DFT (PBEsol) gives the (10-11) surface of CoNi (P-3m1) (4.1 Å film) a net magnetic moment of 1.24 μB per atom.
DFT (r2SCAN) gives Ge substituting for Ga in chalcopyrite CuGaTe2 (I-42d) (10% Ge) a theoretical widest gap near the Fermi level of 0.416 eV and a theoretical gap between filled and empty levels of 0.000 eV. Experimentally, undoped CuGaTe2 (chalcopyrite, I-42d) has a band gap of 1.23 eV.
DFT (r2SCAN) predicts that a Sr3SiCl2(010) slab (Immm) (slab thickness = 13.2 Å) has a theoretical band gap of 0.49 eV.
DFT (PBEsol) predicts that Ta substituting for Ca in Ca2Zn7Al (P-4m2) (1 in 8) has a density of states within about 0.4 eV of the Fermi level of 0.424 states/eV per atom.
SevenNet-0 (machine-learned potential) gives CaPdZnGa (R3m) a bulk modulus of 57 GPa.
SevenNet-0 (machine-learned potential) gives an alpha-HGaO2(010) slab (Pnma) (slab thickness = 5.9 Å) a surface energy of 0.90 J/m².
DFT (PBEsol) gives PdPt3O2Cl4 (C2/m) a theoretical band gap of 0.67 eV.
DFT (PBEsol) predicts that a NiAg2Al4(100) slab (I4mm) (slab thickness = 4.3 Å) has a surface energy of 1.43 J/m².
BLYP predicts that Mg7TiH16 (Fm-3m) has a density of states within about 0.4 eV of the Fermi level of 0.115 states/eV per atom and a largest spin moment on one atom of 1.196 μB.
WC predicts that a CrRu3(0001) slab (P63/mmc) (slab thickness = 4.2 Å) has a density of states within about 0.2 eV of the Fermi level of 1.148 states/eV per atom.
DFT (PBEsol) gives a La3Co3Sb(0001) slab (P63/m) (slab thickness = 8.5 Å) a mean distance to the nearest neighbour of 2.353 Å, a distance between the film's outermost nuclei of 6.511 Å and a shortest distance between two atoms of 2.102 Å.
hybrid DFT (HSE06) predicts that rhombohedral CrCl3 has a largest spin moment on one atom of 2.776 μB. Experimentally, it has an ordered moment of 2.86 μB (for Cr, at 5.5 K, by neutron diffraction, on a single crystal).
DFT (r2SCAN) predicts that Bi substituting for Se in Zn3S2Se (P-4m2) (1 in 8) has a lattice constant a of 3.876 Å, a lattice constant c of 16.66 Å, a mean distance from the doped site to its 4 nearest neighbours of 2.617 Å and a change in volume per atom of 1.331 %.
r2SCAN+rVV10 predicts that LiZrRhSn (F-43m) has a mean electron effective mass of 2.47 electron masses.
DFT (r2SCAN) predicts that the (110) surface of HfTi4N5 (I4/mmm) (6.4 Å film) has a surface energy of 1.45 J/m².
hybrid DFT (HSE06) predicts that a neutral Zn vacancy defect in BeZnS2 (Pna21) (calculated in a cell of 32 atoms) has a theoretical widest gap near the Fermi level of 4.163 eV, a theoretical gap between filled and empty levels of 0.000 eV, a net spin moment of the cell of 2 μB and a largest spin moment on one atom of 0.272 μB.
DFT-LDA predicts that an ordered InP0.4As0.6(100) slab (I-4m2) (slab thickness = 6.4 Å) has an electron affinity of 4.76 eV.
optB88-vdW gives a neutral Rh vacancy in MgRh3Zn2O8 (R-3m) (28-atom cell, from the pure elements) (remark: doubtful: it includes the strain energy of another functional's geometry) a formation energy of 3.26 eV.
B3PW91 gives LiNbO3-type LiTaO3 a theoretical widest gap near the Fermi level of 5.648 eV and a theoretical gap between filled and empty levels of 5.648 eV. In experiments on LiTaO3 (R3c), the band gap is 4.7 eV.
DFT (r2SCAN) gives a GaBAs2(11-20) slab (P3m1) (slab thickness = 11.0 Å) an electron affinity of 4.18 eV.
DFT (r2SCAN) predicts that a thin film exposing the (110) face of Ta2WCu (ca. 9 Å thick) has a density of states within about 0.2 eV of the Fermi level of 0.774 states/eV per atom.
sX-LDA gives a FrLuS2(11-20) slab (R-3m) (slab thickness = 7.9 Å) a theoretical band gap of 2.59 eV.
DFT (r2SCAN) predicts that the (100) surface of ZrTiZnGa (I-4m2) (4.1 Å film) has a work function of 3.73 eV.
DFT-LDA predicts that a TaMo2(110) slab (P4/mmm) (slab thickness = 9.0 Å) (remark: doubtful: it includes the strain energy of another functional's geometry) has a surface energy of 3.16 J/m².
optPBE-vdW predicts that a Mg4Zn3(0001) slab (P63/m) (slab thickness = 4.6 Å) (remark: doubtful: it includes the strain energy of another functional's geometry) has a surface energy of 0.66 J/m².
hybrid DFT (HSE06) gives a neutral Hf vacancy defect (site 1 of 3) in Hf5In3 (Cmmm) (calculated in a cell of 32 atoms) a density of states within about 0.4 eV of the Fermi level of 0.597 states/eV per atom.
optPBE-vdW predicts that CaIrO4 (C2/c) has a formation energy of -1.63 eV per atom.
DFT (PBEsol) gives ordered Y3Mg0.5Zn1.5Ga (Cm) a density of states within about 0.4 eV of the Fermi level of 0.776 states/eV per atom, a shear modulus (Hill average) of 35.72 GPa, a Young's modulus (Hill average) of 90.50 GPa, a highest zone-centre vibration of the computed cell of 247.5 cm⁻¹, an energy of mixing from Y3Zn2Ga and Y3Mg2Ga in the P-3m1 structure of -4.247 meV/atom and a Poisson's ratio (Hill average) of 0.267.
rev-vdW-DF2 gives SnPtS2Te2 (P3m1) (remark: doubtful: it includes the strain energy of another functional's geometry) a formation energy of -0.33 eV per atom.
hybrid DFT (HSE06) gives a neutral Pb vacancy in K2PbSeTe (P21/m) (40-atom cell) (remark: doubtful) a net spin moment of the cell of 2 μB.
rVV10 predicts that neutral H in an interstitial position in CaSb2O4 (C2/m) (28 atoms per supercell, pure elements as reference) (remark: doubtful: the cell isn't fully relaxed) has a formation energy of 1.21 eV.
hybrid DFT (HSE06) predicts that the (100) surface of Pd6CuAs (I4/mmm) (6.1 Å film) has a work function of 4.98 eV.